DFT results

AgInTe₂O₈ (space group C2/m)
functional: PBEsol
lowest optical phonon frequency at Γ (imaginary shown as negative): 55.69 cm-1

PdAg8 (space group I4/mmm)
functional: MACE-MPA-0 (machine-learned potential)
lowest optical phonon frequency at Γ (imaginary shown as negative): 84.35 cm-1

Lu₂N (space group R-3m), on the lattice of Y2N
functional: r²SCAN+D3(BJ)
lowest optical phonon frequency at Γ (imaginary shown as negative): 27.03 cm-1

Ta₃Rh₅ (space group Cmmm), +1.6% biaxial strain in the (001) plane, other dimensions held
functional: PBEsol
lowest optical phonon frequency at Γ (imaginary shown as negative): 95.88 cm-1

KSbS₂ (space group C2/c), -1.5% uniaxial strain along [010]
functional: PBEsol
lowest optical phonon frequency at Γ (imaginary shown as negative): 54.38 cm-1
direction-averaged lattice contribution to the thermal conductivity at room temperature: 1.370 W/m-K
isotropic average of the lattice thermal conductivity tensor at room temperature in the absence of isotopic disorder: 1.374 W/m-K
observed: unstrained KSbS2 (C2/c): thermal conductivity 1.58 W/(m K) (300 K)

CaAg2Ge2 (space group I4/mmm), -1% uniaxial strain along [110]
functional: PBEsol
lowest optical phonon frequency at Γ (imaginary shown as negative): 63.87 cm-1

monoclinic SiAs, at 3 GPa
functional: r²SCAN+D3(BJ)
lowest optical phonon frequency at Γ (imaginary shown as negative): 71.19 cm-1

Mg₂CdZnO₄ (space group R-3m), at 15 GPa
functional: PBEsol
lowest optical phonon frequency at Γ (imaginary shown as negative): 105.6 cm-1
direction-averaged lattice contribution to the thermal conductivity at room temperature: 13.27 W/m-K
κL (⊥ c, 300 K): 15.22 W/m-K
c-axis κ_lat at room temperature: 9.368 W/m-K
isotropic average of the lattice thermal conductivity tensor at room temperature in the absence of isotopic disorder: 13.79 W/m-K

Sn₃TeSe₅ (space group R3)
functional: rVV10
lowest optical phonon frequency at Γ (imaginary shown as negative): 48.36 cm-1

NiSbO2 (space group C2221), +1% uniaxial strain along [100]
functional: PBEsol
lowest optical phonon frequency at Γ (imaginary shown as negative): 70.94 cm-1

ordered Cd₀.₂₅Hg₀.₇₅Te (space group Pmm2)
functional: PET-OMat-S (machine-learned potential)
lowest optical phonon frequency at Γ (imaginary shown as negative): 25.28 cm-1

Ti4GaPb (space group P-6m2)
functional: PBEsol
lowest optical phonon frequency at Γ (imaginary shown as negative): 51.85 cm-1

Y₂OS₂ (space group Cmc2₁)
functional: MACE-MPA-0+D3(BJ) (machine-learned potential)
lowest optical phonon frequency at Γ (imaginary shown as negative): 97.29 cm-1

SnCo₃Ge₂ (space group P6/mmm)
functional: PET-OMat-S (machine-learned potential)
lowest optical phonon frequency at Γ (imaginary shown as negative): 78.89 cm-1

stannite-type Cu₂ZnSnSe₄
functional: r2SCAN
lowest optical phonon frequency at Γ (imaginary shown as negative): 59.18 cm-1

HfSSe (space group P3m1)
functional: PET-OMAD-S+D3(BJ) (machine-learned potential)
lowest optical phonon frequency at Γ (imaginary shown as negative): 27.78 cm-1

Hg₄CdS₃Se₂ (space group I4mm)
functional: PBEsol
lowest optical phonon frequency at Γ (imaginary shown as negative): 28.55 cm-1

Fe₂Zn₂Ge (space group P-3m1)
functional: HSE06
lowest optical phonon frequency at Γ (imaginary shown as negative): 28.64 cm-1

LaRhGe₃ (space group I4mm)
functional: HSE06
lowest optical phonon frequency at Γ (imaginary shown as negative): 103.6 cm-1

Ca₄Ag₃AuSb₄ (space group Imm2)
functional: PBEsol
lowest optical phonon frequency at Γ (imaginary shown as negative): -57.36 cm-1

Hf₂GaN (space group P6₃/mmc)
functional: HISS
lowest optical phonon frequency at Γ (imaginary shown as negative): 61.99 cm-1

W₄CuAl₃ (space group P3m1)
functional: SevenNet-l3i5 (machine-learned potential)
lowest optical phonon frequency at Γ (imaginary shown as negative): -52.82 cm-1

TiGaSi (space group Cmcm)
functional: PBEsol
lowest optical phonon frequency at Γ (imaginary shown as negative): 108.7 cm-1

YAlCl₆ (space group C2)
functional: HSE06+D3
lowest optical phonon frequency at Γ (imaginary shown as negative): 56.19 cm-1